First-principles data

According to G₀W₀@r²SCAN, before the exciton, orthorhombic K2SO4 has a calculated band gap by G0W0, before the exciton of 9.05 eV.
At the r2SCAN meta-GGA level, a (1-21)-oriented surface of NbIr16Ca7O48 [C2/m] shows a surface energy of 0.99 J/m².
According to r²SCAN+rVV10, a (103)-oriented surface of Bi2Au2Cs [C2/m] has a surface energy of 0.38 J/m².
According to r2SCAN meta-GGA, Th3CaAs4 [Pm-3m] has a bulk modulus of 93 GPa.
According to DFT-LDA, BiZr [Cmcm] has a shear modulus of 58 GPa and a Young's modulus of 146 GPa.
According to r2SCAN meta-GGA, RhY3 [Pnma] (no spin) has a volume of 27.2 Å³ per atom.
At the r2SCAN meta-GGA level, the (110) surface of GeSi2O6 [Ibam] shows a surface energy of 0.62 J/m².
According to r²SCAN+rVV10, a (110)-oriented surface of Ba4P2O [Cmce] has a surface energy of 0.67 J/m².
According to HSEsol, BeSnSb2 [I-42d] has a magnetic moment of 0.00 μB per atom.
According to RPBE, a (101)-oriented surface of Ti3P-type La3Ge has an adsorption energy of H by RPBE of -0.82 eV.
According to r²SCAN+rVV10, ZnMgGe [P4/nmm] has a magnetic moment of 0.00 μB per atom.
At the HSE06 hybrid DFT level, MgSrO2 [Pnma] shows a calculated band gap of 4.69 eV.
According to r2SCAN meta-GGA, a (20-1)-oriented surface of In3PTe3 [Cm] has a surface energy of 0.41 J/m².
According to r2SCAN meta-GGA, a (114)-oriented surface of B16As8P7N [I-4] has a surface energy of 1.65 J/m².
According to r²SCAN+U+rVV10, BiTmTe3 [R-3m] has a shear modulus of 17 GPa and a Young's modulus of 42 GPa.
At the r2SCAN meta-GGA level, Ni in an interstitial position in Pt2Ge5 [C2/c] shows a binding energy of one added Ni atom of 0.08 eV, a volume that one added Ni atom takes up of 9.4 Å³ and a change of the cell's net moment with one Ni atom added of 0.00 μB.
According to r2SCAN meta-GGA, orthorhombic perovskite ZrCaO3 has a density of 4.62 g/cm³, an energy above competing phases of -20 meV/atom and a cohesive energy of 6.85 eV/atom. As measured, it has a density of 4.621 g/cm³ (perovskite type, X-ray cell volume).
According to r2SCAN meta-GGA, MnKF4 [P21/c] has a volume of 14.3 Å³ per atom.
According to r2SCAN meta-GGA, CdPo [F-43m] has a shear modulus of 11 GPa and a Young's modulus of 31 GPa.
According to r²SCAN+rVV10, ZnMgO2 [Pmc21] has a magnetic moment of 0.00 μB per atom.
At the r2SCAN meta-GGA level, a (116)-oriented surface of Ga3NiGdGe [I4/mmm] shows a work function of 3.92 eV.
According to TASK, Cd2Ge2AsP3 [C2] has a calculated excess of the least direct gap over the band gap in TASK of 0.00 eV.
At the r2SCAN meta-GGA level, a (102)-oriented surface of Pt2TiMg [P4/mmm] shows an adsorption energy of whole CH4 in r2SCAN of -0.24 eV.
At the r2SCAN meta-GGA level, Ti5Ge [Cmmm] shows a magnetic moment of 0.00 μB per atom.
According to r2SCAN meta-GGA, ScAu7Ba4F32 [P1] has a magnetic moment of 0.00 μB per atom.
At the G₀W₀@r²SCAN (with r²SCAN's spin-orbit coupling added) level, MgCdTe2 [P-4m2] shows a calculated least direct gap by G0W0 with spin-orbit coupling of 2.59 eV and a calculated excess of the least direct gap over the band gap by G0W0 with spin-orbit coupling of 0.00 eV.
At the r2SCAN meta-GGA level, Cu2PrSi2 [I4/mmm] (remark: 4f moments left out) shows a magnetic moment of 0.00 μB per atom.
At the r2SCAN meta-GGA level, NiSc3Ge2 [Pnma] shows a shear modulus of 54 GPa and a Young's modulus of 137 GPa.
According to r²SCAN+rVV10, against HSE06's band edges, substitutional Cu on the Cd site in Zn2CdSe3 [Cc] has a defect's acceptor level, above the valence-band top of 1.03 eV and a defect's deepest level, from the nearer band edge of 1.03 eV.
According to r2SCAN meta-GGA, Sn3Sc10Te3 [P-62m] has a calculated band gap of 0.00 eV.
At the r2SCAN meta-GGA level, hexagonal close-packed La (no spin) shows a volume of 38.0 Å³ per atom. As measured, La (Fm-3m) has a volume of 37.30 Å³/atom (diffraction).
According to r2SCAN meta-GGA, a (110)-oriented surface of MnN [F-43m] has a surface energy of 1.41 J/m².